Computed values

Crystal; Symmetry; System; Method; Remark; Ionization potential [eV]; measured
MoTe2; P-6m2; sheet, 2 layers; HSE06; -; 5.17; MoTe2 (P63/mmc): ionisation energy = 4.9 eV ((0001) face, photoemission)
NiTa2O6 (nickel tantalate); P4_2/mnm, no. 136; (001) surface plane, 18.0 Å film; PBEsol; -; 6.20; -
Bi3InSb2Te9; Cm, no. 8; isolated sheet, 2 layers; LDA; doubtful; 5.27; -
K2HgTe2; C2/m, no. 12; (010) surface plane, 10.6 Å film; HISS; -; 5.38; -
BiSbSe2Te; R3m, no. 160; isolated sheet, 1 layer; r2SCAN+D3(BJ); -; 5.80; -
CaPuO4; R-3m; (11-20) surface, 5.8 Å film; PBEsol+U; -; 4.97; -
HfTe; -; (11-20) film, about 7 Å thick; HSE06; doubtful: this k-mesh is coarse for a metal; 3.69; -
Hf2Pt2S3Se5; -; neutral Se vacancy (site 3 of 3) in a sheet, 36-atom cell; WC; doubtful; 5.50; -
ZrS2 (zirconium(IV) sulfide); Fd-3m, no. 227; (001) surface plane, 5.1 Å film; HSE06; -; 6.60; ZrS2 (P-3m1): ionisation energy = 6.9 eV (single crystal, (001) face, photoemission threshold)
ordered In0.5Ga0.5As0.5Sb0.5; P222_1, no. 17; (110) surface plane, 4.3 Å film; r2SCAN+rVV10+SOC; -; 5.22; -
Ba2MgBi2; Cmc2_1, no. 36; (110) surface plane, 19.2 Å film; HSEsol; -; 3.08; -
BSe; -; C substituting for B in a sheet, 1 in 32; r²SCAN; doubtful; 3.49; -
ordered Mg0.2Cd0.8O; I-4, no. 82; (100) surface plane, 7.8 Å film; r²SCAN; -; 5.67; -
Cd3Hg2SeTe4; R3m; (11-20) surface, 4.5 Å film; PBEsol+D3(BJ); -; 5.39; -
β-NaFeO2-type lithium indium sulfide; -; (100) surface plane, 6.9 Å film; PBEsol; -; 6.00; -
La2LuScO6; P3m1, no. 156; (11-20) surface plane, 5.6 Å film; PBEsol; -; 4.00; -
Sr2AsI; R-3m, no. 166; (11-20) surface plane, 13.7 Å film; HISS; -; 3.96; -
RuAsSe; P2_1, no. 4; (100) surface plane, 11.2 Å film; r²SCAN; -; 5.23; -
CaMgP2Se6; R3, no. 146; isolated sheet, 4 layers; MGGAC; -; 6.91; -
M-type gadolinium tantalate; C2/c, no. 15; (010) surface plane, 5.5 Å film; r²SCAN; -; 7.28; -
NaLuPo2; R-3m, no. 166; (11-20) surface plane, 4.4 Å film; HSE06; -; 5.54; -
Al2WO6; P-31m, no. 162; (11-20) surface plane, 9.5 Å film; HSE06; -; 8.62; -
Sr2TiPtO6; I4/m, no. 87; (100) surface plane, 11.0 Å film; PBEsol; -; 5.46; -
ordered In0.8Ga0.2P0.8As0.2; Imm2, no. 44; (010) surface plane, 4.1 Å film; HISS; -; 5.87; -
SrMg2F6; P-31m, no. 162; (11-20) surface plane, 10.5 Å film; r²SCAN; -; 8.78; -
CdSnWO6; P4_2nm, no. 102; (100) surface plane, 9.7 Å film; HSE06; -; 8.69; -
ZnS2C2O6F6; R-3, no. 148; isolated sheet, 1 layer; HSEsol; -; 9.18; -
KClF2; R-3m, no. 166; (11-20) surface plane, 10.8 Å film; PBEsol; -; 6.27; -
Ti2Se3; R-3c, no. 167; (10-11) surface plane, 5.2 Å film; LDA; -; 4.99; -
Cs6AlSb3; P2_1/m, no. 11; (010) surface plane, 6.4 Å film; r²SCAN; -; 1.71; -
FrPbSb; C2/m; (110) surface, 8.6 Å film; PBEsol; -; 3.52; -
ScSbSe3; R3m, no. 160; isolated sheet, 1 layer; r2SCAN+rVV10; doubtful; 6.54; -